Lattice constant a: theory against experiment

Ba2ThS6 (P42/nmc)
- expt.: 5.481 Å (100 K, diffraction)
- calculated, HSE06: 5.508 Å

LuOF (R-3m)
- expt.: 3.718 Å (rhombohedral, hexagonal axes)
- calculated, HSE06: 3.734 Å
- calculated, PBEsol: 3.716 Å
- calculated, r²SCAN: 3.733 Å

UAl3 (Pm-3m)
- expt.: 4.29 Å (AuCu3 type, given as U-U distance)
- expt.: 4.28 Å (L1_2 (AuCu3 type))
- expt.: 4.278 Å (L12, X-ray diffraction)
- calculated, r²SCAN: 4.282 Å
- calculated, PBE: 4.273 Å
- calculated, PBE0: 4.288 Å

Nb5Cu4Si4 (I4/m)
- expt.: 10.191 Å (diffraction)
- calculated, r²SCAN: 10.18 Å
- calculated, PBE: 10.23 Å

Yb2CN2O2 (P-3m1)
- expt.: 3.641 Å (powder X-ray diffraction)
- calculated, PBEsol: 3.599 Å
- calculated, r²SCAN: 3.644 Å

MgGdNi4 (F-43m)
- expt.: 7.037 Å (powder X-ray diffraction)
- calculated, PBEsol: 6.919 Å

BaZn2Si2 (I4/mmm)
- expt.: 4.5 Å
- calculated, PBEsol: 4.441 Å
- calculated, r²SCAN: 4.495 Å

NpNi2Si2 (I4/mmm)
- expt.: 3.935 Å (ThCr2Si2 type)
- calculated, PBEsol: 3.868 Å